DFT results

We ran PBE+D3 on orthorhombic zinc tin trioxide (#62) (remark: doubtful: it includes the strain energy of another functional's geometry) and found that its formation energy per atom is -1.59 eV per atom.
We ran GGA-PBEsol on trigonal copper indium aluminum oxide (Cu2InAlO4) (#164) ((10-10) biaxial strain, ε = -1%) and found that its lowest zone-center optical phonon frequency (negative if imaginary) is 45.77 cm-1.
We ran GGA-PBE on hexagonal tantalum chromium nitride (TaCr5N6) (#187) ((0001) biaxial strain, ε = -3%) and found that its cell length a is 2.663 Å, its c-axis lattice parameter is 16.05 Å, its density ρ is 8.840 g/cm³, its average nearest-neighbor distance ⟨dNN⟩ is 2.021 Å, its min. Ta–1NN distance is 2.182 Å and its longest center-to-vertex distance in the Ta coordination polyhedron is 2.182 Å.
When TaNbTe5 (Pm) is calculated with GGA-PBE, the V/N is 36.1 A^3/atom.
When rhombohedral ordered Hf0.5Zr0.5O2 (#166) is calculated with GGA-PBE, the formation energy per atom is -3.46 eV per atom.
When FePd (alloy, Fm-3m) is measured, the saturation moment per atom is 1.685 μB (magnetic induction). When cubic iron palladium (#221) is calculated with GGA-PBE (remark: not the ground state), the net magnetic moment μ is 1.71 μB per atom.
We ran GGA-PBEsol on SiPb (P63/mmc) and found that its C33 is 95.16 GPa, its C44 is 34.01 GPa, its Poisson's ratio (Hill) is 0.353, its longitudinal sound speed in the polycrystalline material is 3.192 km/s, its speed of sound (shear waves, polycrystal) is 1.523 km/s and its ΘD (elastic) is 176.1 K.
When alpha-molybdic oxide (under +3.6% shear between [010] and [100]) is calculated with LDA, the directional harmonic mean hole mass ⟨1/mh*⟩⁻¹ is 1.606 m_0, the total energy per atom referenced to zero strain is 2.132 meV/atom and the shear stress is 1.606 GPa.
When MnRuCo2Pb2 (P-3m1) (+1.5% uniaxial strain along [1-100]) is calculated with revPBE, the computed band gap is 0.00 eV.
When Sn3Ge3N8 (Pm) (-2.25% biaxial strain in the (001) plane) is calculated with GGA-PBEsol, the total energy per atom referenced to zero strain is 8.577 meV/atom and the average in-plane stress (tensile positive) is -4.299 GPa.
In experiments on Sb2Te3 (R-3m), a = 4.252 Å (trigonal) and the density is 6.29 g/cm³ (solid at its melting point). When rhombohedral antimony tritelluride (#166) is calculated with PBE+D3(BJ), the cell length a is 4.272 Å, the c-axis lattice parameter is 29.87 Å, the density ρ is 6.610 g/cm³, the average nearest-neighbor distance ⟨dNN⟩ is 3.034 Å, the min. Sb–1NN distance is 3.006 Å and the longest center-to-vertex distance in the Sb coordination polyhedron is 3.149 Å.
In the lab, BP (F-43m) shows a volume of 11.68 Å³/atom (diffraction). We ran GGA-PBEsol on zinc-blende boron monophosphide and found that its V/N is 11.6 A^3/atom.
We ran PBE+D3(BJ) on trigonal ordered MoS0.5Se1.5 (#156) ((0001) biaxial strain, ε = +0.75%) and found that its out-of-plane strain ε⊥ for the (0001) orientation is -0.299 %.
When orthorhombic As2 In4 P1 Sb1 (#25) ((001) biaxial strain, ε = -2.4%) is calculated with GFN1-xTB (tight binding), the total energy per atom referenced to zero strain is 4.990 meV/atom and the average in-plane stress (tensile positive) is -1.178 GPa.
When cubic intermetallic TiMo (#221) is calculated with GGA-PBE, the V/N is 15.8 A^3/atom.
When tetragonal intermetallic HfNbCr2Mo4 (#123) is calculated with r²SCAN, the density ρ is 10.29 g/cm³, the average nearest-neighbor distance ⟨dNN⟩ is 2.702 Å, the cell length a is 4.423 Å, the c-axis lattice parameter is 6.264 Å and the mean distance between the chromium site and the 8 closest atoms is 2.710 Å.
We ran rSCAN on BaSrTi2O6 (Amm2) (remark: doubtful: it includes the strain energy of another functional's geometry) and found that its energy relative to the Imm2 ordering is -6.376 meV/atom.
We ran GGA-PBEsol on Sc3Al2InN6 (P31m) (on the lattice of Ga3Al2InN6) (remark: without LO-TO splitting) and found that its maximum zone-center phonon frequency (no LO-TO splitting) is 764 cm-1.
When monoclinic intermetallic NiCu (#12) (-2.4% strain applied along the [010] axis) is calculated with CHGNet 0.3.0 (machine-learned potential), the V/N is 11.1 A^3/atom.
When SrPbHfTiO6 (I-4) (+2% biaxial strain in the (100) plane, other dimensions held) is calculated with GGA-PBE (remark: doubtful), the average electron effective mass is 0.84 m_0.
We ran GGA-PBE on hexagonal magnesium hafnium silicide (MgHfSi) (#194) and found that its V/N is 17.9 A^3/atom.
When monoclinic hafnium niobium titanium carbide (Hf3NbTi2C6) (#12) is calculated with GGA-PBE, the V/N is 11.5 A^3/atom.
When ZrTaSi2 (Pmmm) is calculated with LDA, the formation energy per atom is -0.43 eV per atom.
When monoclinic scandium gallium nitride (Sc5Ga2N7) (#12) is calculated with LDA, the average electron effective mass is 0.33 m_0.
We ran PW91 on TiCSi2O8 (C2) (remark: doubtful: it includes the strain energy of another functional's geometry) and found that its formation energy per atom is -2.37 eV per atom.
When monoclinic cobalt zinc oxide (CoZn3O4) (#6) is calculated with GGA-PBEsol (remark: doubtful), the electronic DOS in a window of about ±0.4 eV centered on the Fermi energy is 0.156 states/eV per atom.
When BSbO4 (I41/amd) is calculated with SevenNet-l3i5 (machine-learned potential), the C44 is 121.0 GPa, the Poisson's ratio (Hill) is 0.238, the longitudinal sound speed in the polycrystalline material is 7.574 km/s, the speed of sound (shear waves, polycrystal) is 4.440 km/s and the ΘD (elastic) is 697.5 K.
We ran GGA-PBE on Ba2ZrTiO6 (Pmm2) (-0.75% biaxial strain in the (001) plane) and found that its average electron effective mass is 0.73 m_0.
When tetragonal intermetallic CoCuMo2 (#123) is calculated with GGA-PBEsol (remark: without LO-TO splitting), the maximum zone-center phonon frequency (no LO-TO splitting) is 248 cm-1.
We ran PBEsol0 on tetragonal barium strontium hafnium oxide (BaSrHf2O6) (#121) ((110) biaxial strain, ε = -2%) and found that its computed smallest valence-to-conduction band gap at the same k-point is 6.058 eV.
We ran vdW-DF-C09 on tetragonal intermetallic MnFeNi6 (#123) (remark: doubtful: it includes the strain energy of another functional's geometry) and found that its formation energy per atom is -0.08 eV per atom.
We ran GGA-PBEsol on rhombohedral C1 Si1 Ta1 Zr1 (#160) and found that its electronic DOS in a window of about ±0.2 eV centered on the Fermi energy is 0.607 states/eV per atom and its mean Fermi velocity ⟨vF⟩ is 4.286 10⁵ m/s.